PbBiTe [P3m1]
functional: r2SCAN+rVV10
net magnetization: 0.0 μB/atom

cesium silver indium chloride double perovskite [Fm3̄m]
functional: PBEsol, harmonic
minimum PBEsol ω_opt at Γ (< 0 if imaginary): 36 cm-1
PBEsol wavenumber of the highest mode at q = 0 with no LO-TO correction: 275 cm-1
lowest phonon frequency at cell-doubling q-points (PBEsol, negative if imaginary): 34 cm-1
most negative phonon frequency (PBEsol, 0 if no imaginary modes): 0 cm-1
PBEsol highest phonon frequency ω_max: 286 cm-1
average phonon frequency (PBEsol): 108 cm-1
observed: highest zone-centre phonon = 298 cm⁻¹ (powder, Raman spectroscopy)

Zn₄Si₂O₇(OH)₂·H₂O [Imm2]
functional: r2SCAN, static, by perturbation theory
static second-harmonic d coefficient for like polarizations in the most favorable direction: 0.69 pm/V
static powder SHG coefficient: 0.30 pm/V

Li4CrO5 [C2/c]
functional: DFT-r2SCAN
net magnetization: 0.0 μB/atom